Measurements on PbTiO3 (P4mm) find a volume of 12.62 Å³/atom (298 K, diffraction). With SevenNet-0 (machine-learned potential), we obtain for cubic perovskite PbTiO3 a volume of 12.5 Å³ per atom.
With MACE-MPA-0 (machine-learned potential), we obtain for In3AlSb2As2 (space group No. 25) a volume of 31.1 Å³ per atom.
With EAM (force field), we obtain for L12 AlCu3 a volume of 12.0 Å³ per atom.
Calculations on CSi2 (space group No. 44) with non-SCC DFTB (tight binding) (remark: doubtful: it relaxed to a cell whose proportions differ from the given one's by over 8%) yield a volume of 14.6 Å³ per atom.
Calculations on CoNiZrTiO6 (space group R3) with rigid-ion Morse (force field) yield a volume of 11.2 Å³ per atom.
Calculations on In2SeS (space group Cm) with PBE+D3(BJ) yield a volume of 27.8 Å³ per atom.
With DFT (r2SCAN), we obtain for Cd8Zn4Se3S5Te4 (space group No. 1) a volume of 27.2 Å³ per atom.
Calculations on Sn2GeSi (space group R3m) with PET-OMat-S (machine-learned potential) yield a volume of 29.0 Å³ per atom.
With PET-OMat-S (machine-learned potential), we obtain for Al7P3SbAs3 (space group No. 1) a volume of 23.1 Å³ per atom.
Experiment gives ZrC (Fm-3m) a volume of 12.98 Å³/atom (298 K, diffraction). Calculations on rock-salt ZrC (space group No. 225) with DFT-PBE yield a volume of 13.1 Å³ per atom.
Calculations on PtCoCu4Ni2 (space group No. 123) with DFT-PBE yield a volume of 12.1 Å³ per atom.
Experimentally, Ga2S3 (Cc) has a volume of 21.34 Å³/atom (294 K, diffraction). Calculations on Ga2S3 (space group No. 167) with DFT (r2SCAN) yield a volume of 18.2 Å³ per atom.
Calculations on Y2Ga3Al3N8 (space group No. 6) with PET-OMat-S (machine-learned potential) yield a volume of 12.9 Å³ per atom.
When CaIrO3 (Cmcm) is measured, the volume is 11.31 Å³/atom (205 K, diffraction). With LAK, we obtain for post-perovskite CaIrO3 a volume of 11.7 Å³ per atom.
Experiment gives RbC2N3 (Pbcm) a volume of 18.06 Å³/atom (diffraction). Calculations on RbC2N3 (space group Pbcm) with PET-MAD-S 1.6 (machine-learned potential) yield a volume of 18.0 Å³ per atom.
Calculations on SnSiGe2 (space group No. 115) with PET-MAD-S 1.6 (machine-learned potential) yield a volume of 24.9 Å³ per atom.
With DFT-PBEsol, we obtain for CsNaF2 (space group No. 166) a volume of 18.9 Å³ per atom.
Calculations on In4Ga4P2Sb3As3 (space group C2) with DFT-PBE yield a volume of 28.1 Å³ per atom.
With PET-MAD-S 1.6 (machine-learned potential), we obtain for CdHgTe2 (space group P3m1) a volume of 35.4 Å³ per atom.
With DFT-PBEsol, we obtain for Ge2TeSe (space group No. 6) a volume of 25.3 Å³ per atom.
Calculations on AuTlI4 (space group No. 14) with rev-vdW-DF2 yield a volume of 39.8 Å³ per atom.
With rev-vdW-DF2, we obtain for Cu2ZnSnSe3S (space group No. 1) a volume of 23.1 Å³ per atom.
Calculations on orthorhombic MgSiN2 with PET-OMAD-S (machine-learned potential) yield a volume of 10.7 Å³ per atom.
With PET-OMat-S+D3(BJ) (machine-learned potential), we obtain for WMoTe4 (space group No. 8) a volume of 24.4 Å³ per atom.
With PET-OMat-S (machine-learned potential), we obtain for Ge3Si6C (space group No. 8) a volume of 19.1 Å³ per atom.
Calculations on Sn3S2 (space group No. 11) with rev-vdW-DF2 yield a volume of 26.5 Å³ per atom.
With PET-MAD-S 1.6 (machine-learned potential), we obtain for HfTiSi4 (space group No. 38) a volume of 15.1 Å³ per atom.
Calculations on Zn5S2Te3 (space group No. 160) with Stillinger-Weber (force field) yield a volume of 25.0 Å³ per atom.
With MACE-MPA-0 (machine-learned potential), we obtain for BaSc2B2O7 (space group No. 155) a volume of 18.1 Å³ per atom.
As measured, Cs2PtI6 (Fm-3m) has a volume of 38.59 Å³/atom (diffraction). Calculations on vacancy-ordered double perovskite Cs2PtI6 with DFT (LDA) yield a volume of 36.9 Å³ per atom.
With PET-MAD-S 1.6 (machine-learned potential), we obtain for SnSi3 (space group No. 51) a volume of 23.4 Å³ per atom.
As measured, Sc2O3 (Ia-3) has a volume of 11.80 Å³/atom (diffraction). With DFT (r2SCAN), we obtain for Sc2O3 (space group No. 167) a volume of 11.8 Å³ per atom.